Simulation summary

Q: What does r²SCAN give for ordered Mg0.125Hg0.875O in P3m1?
A: The V/N is 16.7 A^3/atom.

Task: estimate the MACE-MPA-0 (machine-learned potential) result for Mn2Ir3Pt3B2 in P4mm.
Answer: V/N 14.0 A^3/atom

When Ti3Al (P63/mmc) is measured, the volume is 16.72 Å³/atom (300 K, diffraction).
Task: estimate the WC result for alpha2-Ti3Al.
Answer: V/N 16.2 A^3/atom

Task: estimate the PET-OMAD-S (machine-learned potential) result for AgAl3 in Cmmm (+1.6% [010] uniaxial strain).
Answer: V/N 16.4 A^3/atom

Measurements on MnTe (P63/mmc) find a volume of 25.08 Å³/atom (diffraction).
Task: estimate the PET-OMat-S (machine-learned potential) result for MnTe in I-4m2 (remark: doubtful).
Answer: V/N 32.5 A^3/atom

Task: estimate the GGA-PBE result for Ba2Ru2N3F3 in Fmm2.
Answer: V/N 19.6 A^3/atom

Q: What does SevenNet-0 (machine-learned potential) give for Cs2Ga2SO3 in R-3m?
A: The V/N is 22.6 A^3/atom.

Experimentally, unstrained Si3N4 (P63/m) has a volume of 10.42 Å³/atom (diffraction).
Task: estimate the r2SCAN+D3(BJ) result for spinel Si3N4 (+0.75% (001) biaxial strain).
Answer: V/N 8.3 A^3/atom

Task: estimate the GGA-PBE result for ZrOTe in P-4m2.
Answer: V/N 25.1 A^3/atom

Task: estimate the GGA-PBEsol result for Ge3N4 in I-43d.
Answer: V/N 11.3 A^3/atom

Task: estimate the MACE-MPA-0 (machine-learned potential) result for CdZnSSe in Pmm2.
Answer: V/N 24.8 A^3/atom

Task: estimate the PET-OMat-S (machine-learned potential) result for ordered Ta0.25Nb0.75P in P1 (ordered variant in C2).
Answer: V/N 16.1 A^3/atom

Task: estimate the r²SCAN result for ordered W0.375Mo0.625 in Cmm2.
Answer: V/N 15.8 A^3/atom

Q: What does PBE+D3(BJ) give for In3SbS2Se4 in Cm (+1.5% [100] uniaxial strain)?
A: The V/N is 25.3 A^3/atom.

Task: estimate the GGA-PBEsol result for CsPbBrCl2 in P4/mmm (+1.5% uniaxial strain along [001]).
Answer: V/N 37.7 A^3/atom

Q: What does GFN1-xTB (tight binding) give for InGa5P3As3 in Cm (-1.5% (001) biaxial strain)?
A: The V/N is 23.0 A^3/atom.